DFT results

NbRu5Al4 (space group P4/mmm) by PET-OMAD-S (machine-learned potential) => ΔH$_{f}$ -0.6 eV atom⁻¹
MnPt6Zn5 (space group Cmmm) by MACE-MPA-0 (machine-learned potential) (remark: not the ground state) => polycrystalline shear modulus in the Voigt-Reuss-Hill approximation 68.77 GPa, E$_{Hill}$ 183.2 GPa, Poisson's ratio (Hill) 0.332, longitudinal wave speed c$_{L}$ in a polycrystal 4.320 km s⁻¹, v$_{t}$ (polycrystal) 2.165 km s⁻¹, Debye temperature Θ$_{D}$ from the average sound velocity 295.5 K
FrCsMn2Br6 (space group P-6m2) by PBEsol (remark: not the ground state) => bulk modulus B 15 GPa
rhombohedral In$_{2}$O$_{3}$(0001) surface, 9.7 Å film by PBEsol+D3(BJ) => electron affinity 4.8 eV; vs experimental value: In2O3 (Ia-3): electron affinity = 4.3 eV
Sr$_{5}$BiAs$_{2}$ (space group I4/mcm), neutral strontium vacancy (V$_{Sr}$) (4-fold site), 32-atom cell by HISS => electronic density of states near the Fermi level (within about 0.4 eV) 0.230 states/eV per atom
Sc$_{2}$TiRu$_{3}$Si$_{3}$ (space group Amm2) by HSE12 => electronic density of states near the Fermi level (within about 0.2 eV) 0.167 states/eV per atom
BaSb$_{2}$P (space group C2/m) by N12-SX => calculated largest gap near E$_{F}$ 0.252 eV, calculated gap between the highest occupied and lowest unoccupied levels 0.252 eV
Nb$_{14}$WPt (space group Cmmm), neutral carbon interstitial (C$_{i}$), 32-atom cell, from the pure elements by PBEsol => energy of formation -0.3 eV
Sc2In3 (space group P4/m), (100) surface, 17.7 Å film by r²SCAN => electronic density of states near the Fermi level (within about 0.2 eV) 0.681 states/eV per atom
BaBi$_{5}$(100) surface (space group Immm), 7.6 Å film by HSE06 => calculated electronic band gap 0.0 eV
Al$_{3}$PAsSb (space group P3m1), neutral phosphorus vacancy (V$_{P}$) (site 2 of 2), 48-atom cell, from the pure elements by PBEsol+D3(BJ) (remark: doubtful: it includes the strain energy of another functional's geometry) => energy of formation 3.9 eV
BaCuO$_{4}$ (space group P-1) by r²SCAN => ΔH$_{f}$ -1.3 eV atom⁻¹
Pd$_{6}$Ag$_{2}$B(111) surface (space group Fm-3m), 9.3 Å film by HSE06 => calculated electronic band gap 0.0 eV
Mg$_{2}$Pd$_{8}$Zn (space group P4/mmm) by HSE06 => bulk modulus B 126 GPa
TaNbMoRh (space group F-43m) by r2SCAN+D3(BJ) => electronic density of states near the Fermi level (within about 0.4 eV) 0.844 states/eV per atom
V$_{2}$O$_{5}$ (space group P-1) by GW (G0W0 from r2SCAN) => calculated electronic band gap 3.2 eV; vs experimental value: V2O5 (Pmmn): band gap = 2.4 eV
NbRhPt3 (space group Cmcm), (001) surface, 5.8 Å film by r²SCAN => electronic density of states near the Fermi level (within about 0.2 eV) 0.837 states/eV per atom
LaPtGa$_{2}$Al(100) surface (space group Imm2), 8.5 Å film by PBEsol (remark: doubtful) => electronic density of states near the Fermi level (within about 0.2 eV) 0.614 states/eV per atom
MnTeMoO6, neutral O vacancy (site 3 of 3) in a sheet, 36-atom cell by HSE06 => thickness between the outermost atoms 7.795 Å, average nearest-neighbor outward relaxation at the defect site -0.024 Å, maximum host-atom displacement 0.277 Å
YSc$_{4}$N$_{5}$(100) surface (space group I4/m), 14.4 Å film by LDA => calculated electronic band gap 0.2 eV
ScAsSe(001) surface (space group Pnma), 18.1 Å film by TASK => calculated minimum direct band gap 0.918 eV
CoRe$_{2}$O$_{8}$ (space group P-3m1) by LDA => net magnetic moment μ 0.3 μB per atom; vs experimental value: saturation moment per atom = 0.1818 μB (powder, 2 K, VSM M-H curve to 9 T)
ScPdP(10-10) surface (space group P-62m), 5.7 Å film by HISS => electronic density of states near the Fermi level (within about 0.2 eV) 0.305 states/eV per atom
TiRu$_{2}$NiAlSi (space group I4mm) by LAK => calculated electronic band gap 0.0 eV
CoSi$_{4}$ (space group P3$_{1}$21) by HISS => electronic density of states near the Fermi level (within about 0.4 eV) 0.165 states/eV per atom
Rb$_{2}$Zn$_{3}$S$_{4}$ (space group Ibam), substitutional antimony on the sulfur site (Sb$_{S}$), 1 in 16 by r²SCAN => cell spin magnetic moment 1 μB, largest single-site spin moment (m$_{max}$) 0.317 μB
Mn$_{2}$Rh$_{3}$Ge (space group P-3m1) by PBEsol => lattice constant a 4.234 Å, lattice constant c 5.199 Å
ZrPtGa (space group P-62c), substitutional scandium on the zirconium site (Sc$_{Zr}$), 1 in 12 by r2SCAN+SOC => electronic density of states near the Fermi level (within about 0.4 eV) 0.357 states/eV per atom
Pb$_{2}$AuI$_{7}$ (space group P-1) by r²SCAN => ΔH$_{f}$ -0.7 eV atom⁻¹
VMoNbS$_{6}$ (space group Cm), 2D form, 1 layer by r2SCAN-L (remark: doubtful: it includes the strain energy of another functional's geometry) => ΔH$_{f}$ -1.0 eV atom⁻¹
ZrNiCuAl(110) surface (space group F-43m), 4.3 Å film by mTASK => calculated electronic band gap 0.3 eV
LaGaSbBi (space group C2221) by LDA (remark: doubtful: it includes the strain energy of another functional's geometry) => ΔH$_{f}$ -0.7 eV atom⁻¹